compound	space group	case	method	V/N [Å³ per atom]	lab value
Mo1 W1	Cmmm	+2% (001) biaxial strain	PBE	16	-
Mg1 Te1	Fm$\bar{3}$m	uniaxial strain ∥ [111]: +1%	PBE+D3(BJ)	25	unstrained Mg1 Te1 (P63mc): volume = 33.00 Å³/atom (diffraction)